Simulation summary

MS2 run on InNaSe₂ in R3̄m, rhombohedral finished: energy of formation = -0.84 eV per atom
BLYP run on brucite Mg(OH)2 in P-3m1 finished: energy of formation = -1.78 eV per atom [experiment: formation enthalpy = -924.3 kJ/mol (at 298 K)]
PBE+D3 run on alpha-Mg3Bi2 in P-3m1 finished: energy of formation = -0.22 eV per atom [experiment: formation enthalpy = -36.5 kcal/mol]
HSE06+D3 run on antimonselite (Sb₂Se₃) finished: energy of formation = -0.28 eV per atom [experiment: formation enthalpy = -127.7 kJ/mol, or -0.2647 eV/atom (298 K)]
r2SCANh run on alpha-MoNa₂O₄ finished: energy of formation = -2.22 eV per atom [experiment: formation enthalpy = -364 kcal/mol (298 K)]
r2SCAN0 run on yellow-phase SnCsI₃ in Pnma, orthorhombic finished: energy of formation = -1.10 eV per atom
DFT (PBE) run on Ru₄LaSb₁₂ in Im3̄, cubic finished: energy of formation = -0.34 eV per atom
rVV10 run on SmCsGeSe₄ in P2₁2₁2₁, orthorhombic finished: energy of formation = -1.15 eV per atom
PET-OMATPES (a learned potential that was trained on r2SCAN), at its own relaxed structure and not DFT's run on fluorite CdF₂ in Fm3̄m, cubic finished: energy of formation = -2.48 eV per atom [experiment: formation enthalpy = -700.4 kJ/mol (C1 (fluorite), 298.15 K)]
DFT (PBEsol) run on cubic TiCaO₃ in Pm3̄m, cubic finished: energy of formation = -3.18 eV per atom [experiment: TiCaO3 (Pnma): formation enthalpy = -1661 kJ/mol, or -3.442 eV/atom (298 K, Kubaschewski's thermochemical tables)]
r2SCAN+rVV10 run on Th3P4-type Nd₃Te₄ finished: energy of formation = -1.70 eV per atom
HSEsol run on SrNa₂GeS₄ in R3c, rhombohedral finished: energy of formation = -1.32 eV per atom
PBE0 run on SnCdTl₂Se₄ in I4̄2m, tetragonal finished: energy of formation = -0.55 eV per atom
PBE0 run on AlOCl in Pmmn finished: energy of formation = -2.51 eV per atom [experiment: formation enthalpy = -794.8 kJ/mol, or -2.746 eV/atom (powder, 298 K, solution calorimetry)]
r2SCAN+rVV10 run on almandine garnet Al₂Fe₃Si₃O₁₂ finished: energy of formation = -2.61 eV per atom [experiment: formation enthalpy = -5261.3 kJ/mol (almandine, 298 K)]
r2SCAN meta-GGA run on GdN in Fm-3m finished: energy of formation = -1.71 eV per atom [experiment: formation enthalpy = -331 kJ/mol (rock salt)]
B3LYP run on LiClO₄ in Pnma, orthorhombic finished: energy of formation = -0.49 eV per atom [experiment: formation enthalpy = -381 kJ/mol (298.15 K, evaluated thermochemical table)]
r2SCAN meta-GGA run on rocksalt LaS in Fm3̄m, cubic finished: energy of formation = -2.42 eV per atom [experiment: formation enthalpy = -455 kJ/mol (298 K, thermochemical tables)]
DFT-LDA run on delafossite AgInO2 in R-3m finished: energy of formation = -1.25 eV per atom
vdW-DF-cx run on Bi₄Si₃O₁₂ in I4̄3d, cubic finished: energy of formation = -2.08 eV per atom
vdW-DF-cx run on Rb4Ge(P2S6)2 in C2/c finished: energy of formation = -0.71 eV per atom
r2SCAN0 run on IrSb3 in Im-3 finished: energy of formation = -0.58 eV per atom [experiment: formation enthalpy = -182 kJ/mol (powder, high-temperature direct synthesis calorimetry)]
LAK run on L21 TiRu₂Si finished: energy of formation = -0.97 eV per atom
r2SCAN+D3 run on ZnTmCsTe₃ in Cmcm, orthorhombic finished: energy of formation = -1.29 eV per atom